First-principles data

Crystal, Symmetry, System, Theory, Remark, Result, experimental value
Hf2SiAsTe2, "P-4m2, #115", -, r²SCAN+rVV10, -, volume 22.9 Å³ per atom, -
NpNbO4, C2/c, -, r²SCAN, -, largest atomic moment 3.38 μB; magnetisation 0.00 T; lead of parallel spins over the best other order -5 meV per magnetic atom, -
calcium orthostannate (Ca2SnO4), "Pbca, #61", -, HSE, -, computed least direct gap 4.81 eV; density 4.61 g/cm³; energy above competing phases 37 meV/atom, Ca2SnO4 (Pbam): band gap 5.05 eV
thallium indium sulfide (TlIn3S5), "C2/m, #12", -, DD-RSH-CAM with spin-orbit coupling, -, computed band gap 2.84 eV, -
Ba4ZnSi3, Pmm2, (001) surface, r²SCAN, "on the first side of (001), next to Ba and Zn", barrier to splitting adsorbed H2 in r2SCAN 0.17 eV; barrier to splitting gaseous H2 in r2SCAN 0.055 eV; energy of H2's fragments side by side in r2SCAN -0.84 eV; transition-state energy for splitting H2 in r2SCAN 0.05 eV, -
Ba2SiSe2S2, P21/m, -, r²SCAN, -, electronic permittivity by r2SCAN 4.70, -
Ni-Cu-Ga compound NiCuGa4, "I4/mcm, #140", -, r²SCAN, -, net moment 0.00 μB per atom, -
potassium vanadium telluride (KV2Te3), "P21/m, #11", (1 0 0) surface, r²SCAN+rVV10, -, surface energy 0.44 J/m², -
rhombohedral arsenic telluride, -, -, HSE06 with spin-orbit coupling, -, excess of the least direct gap over the band gap by HSE06 with spin-orbit coupling 0.03 eV; narrowing of HSE06's band gap by spin-orbit coupling 0.12 eV, -
AgBiP2S6, "P-1, #2", -, HSE, -, computed least direct gap 2.14 eV; computed band gap with spin-orbit coupling 1.56 eV, "band gap 1.7 eV (powder, 295 K, diffuse reflectance)"
zinc iron vanadium oxide (Zn2FeV3O11), "P-1, #2", -, r²SCAN+U, -, largest atomic moment 3.92 μB; magnetisation 0.00 T; lead of parallel spins over the best other order -11 meV per magnetic atom, -
CaZn2AlSi, I4mm, -, r²SCAN, -, volume 18.5 Å³ per atom, -
2H-YCuO2, -, -, HSE, -, net moment 0.00 μB per atom, -
Hf2CS MAX phase, -, -, r²SCAN, -, volume 14.8 Å³ per atom, -
Cu2CdGeTe3S, Cm, (010) surface, r²SCAN, "on (010), next to Cd, Cu and Te", energy of H2's fragments side by side in r2SCAN 0.47 eV, -
scandium sulfide (Sc5S6), "C2/m, #12", (1 0 -1) surface, r²SCAN+rVV10, -, surface energy 0.78 J/m², -
MgAs4, P41212, -, G0W0 from r²SCAN (with r²SCAN's spin-orbit coupling added), -, computed least direct gap by G0W0 with spin-orbit coupling 1.60 eV; computed excess of the least direct gap over the band gap by G0W0 with spin-orbit coupling 0.00 eV, -
Sn2Te5, C2/m, -, HSE06 with spin-orbit coupling, -, excess of the least direct gap over the band gap by HSE06 with spin-orbit coupling 0.23 eV; narrowing of HSE06's band gap by spin-orbit coupling 0.09 eV, -
hafnium niobium oxide (HfNbO4), "C2/m, #12", -, r²SCAN, -, energy of formation -3.23 eV per atom, -
(2 1 0)-oriented sillenite-type Bi12GaO20 surface, -, -, r²SCAN+rVV10, -, work function 5.38 eV, -
BiInTe2, R3m, -, r²SCAN+rVV10, -, volume 34.2 Å³ per atom, -
CdPSe2S, C2/m, -, HSE06+D3, -, energy of formation -0.43 eV per atom, -
Li-Au-Sn compound Li2AuSn, "F-43m, #216", -, r²SCAN, -, shear modulus 29 GPa; Young's modulus 77 GPa, -
lanthanum magnesium niobium oxide (La2MgNbO6), "P21/c, #14", -, r²SCAN, -, bulk modulus 155 GPa, -
YMnIr, Imma, (001) surface, r²SCAN, -, work function 3.41 eV, -
indium aluminum nitride (In3AlN4), "Pmn21, #31", -, r²SCAN with spin-orbit coupling, -, share of Rashba's pattern in the conduction edge's spins in r2SCAN 0.00 %; valley splitting of the valence edge in r2SCAN 0.000 meV, -
Y3Sc2Ge3, P63/mcm, (0001) surface, r²SCAN, -, surface energy 1.22 J/m², -
(11-21)-oriented Lu5Si3C surface, "P63/mcm, #193", -, r²SCAN, -, surface energy 1.43 J/m², -
CaGe(BO3)2, "R-3, #148", -, DD-r²SCANH with spin-orbit coupling, -, excess of the least direct gap over the band gap by DD-r2SCANH 0.20 eV, -
fergusonite yttrium tantalate, "C2/c, #15", -, r²SCAN, -, density 7.53 g/cm³; energy above competing phases -60 meV/atom; cohesive energy 7.44 eV/atom, YTaO4 (phase not stated): density 7.5 g/cm³ (Nb-activated phosphor)
Li8As2Se, R-3m, (0001) surface, r²SCAN+rVV10, -, surface energy 0.46 J/m², -
HoAgSeS, P3m1, (10-12) surface, "HSE06, with the vacuum from r²SCAN+rVV10", 4f levels left out, ionisation energy by HSE06 at the most stable face 5.83 eV; electron affinity by HSE06 3.04 eV, -